PBEsol predicts that rocksaline MgMoN2 (under biaxial strain of +0.8% in the (11-20) plane) has a calculated energy band gap of 0.76 eV.
r2SCAN gives SrIn2 (#129) a calculated energy band gap of 0.00 eV.
DD-PBE0 predicts that RbNaS (#129) has a calculated energy band gap of 4.22 eV.
r2SCANh gives In4AlAs5 (R3m) a calculated energy band gap of 0.90 eV.
r2SCANh predicts that Cu2ZnTiS2Se2 (#42) has a calculated energy band gap of 1.24 eV.
M06-SX gives AgAlSe2 (#115) a calculated energy band gap of 2.03 eV. When AgAlSe2 (I-42d) is measured, the band gap is 2.55 eV.
HSE06 gives RhCu (#166) a calculated energy band gap of 0.00 eV.
LDA gives SnGe3Se3Te (#6) (under biaxial strain of -2.4% in the (001) plane) (remark: doubtful: the gap is so narrow that the bands may be crossed or inverted) a calculated energy band gap of 0.09 eV.
r2SCAN0 predicts that Cd3ZnO4 (Cmmm) has a calculated energy band gap of 1.94 eV. Measurements on Cd3ZnO4 (alloy, Fm-3m) find an optical gap of 2.8 eV.
PBEsol gives YScO4 (Cm) (+2% biaxial strain in the (010) plane, other dimensions held) a calculated energy band gap of 3.42 eV.
HSE06 gives spinel ZnGa2O4 (uniaxially strained by +3% along [110]) a calculated energy band gap of 4.23 eV.
HSE06 gives MgZrAg (#129) a calculated energy band gap of 0.00 eV.
evGW@r2SCAN gives Al4PAs3 (Pmm2) (-4.5% uniaxial strain along [001]) a calculated energy band gap of 1.88 eV.
HSE12s predicts that Hf2MoAu (#123) has a calculated energy band gap of 0.00 eV.
PBE0 predicts that Mg2Zn2SSe3 (#156) has a calculated energy band gap of 3.32 eV.
LDA predicts that SrLaYAg (P4mm) has a calculated energy band gap of 0.00 eV.